When SnSe (Pnma) is measured, the formation enthalpy is -88.6 kJ/mol. Within LAK, α-SnSe in Pnma, no. 62 is found to have an E_f of -0.42 eV/atom.

Measurements on K3SmAs2S8 (C2/c) find a band gap of 2.2 eV (UV/vis/NIR spectroscopy). Within DFT-HSE06, K3SmAs2S8 in C2/c, no. 15 (on the r2SCAN+rVV10 structure) (remark: 4f levels left out) is found to have a calculated VBM–CBM gap of 2.76 eV.

Experiment gives CsGeI3 (R3m) a = 8.358, c = 10.61 Å (293 K, diffraction). Within PBE+D3, CsGeI3 in R3m, no. 160 is found to have a length of lattice vector a of 8.332 angstrom and a lattice parameter c of 10.439 angstrom.

As measured, LaOCl (P4/nmm) has a volume of 19.47 Å³/atom (293 K, diffraction). tetragonal LaOCl was studied in rVV10, where its volume per atom equals 19.9 Å^3/atom.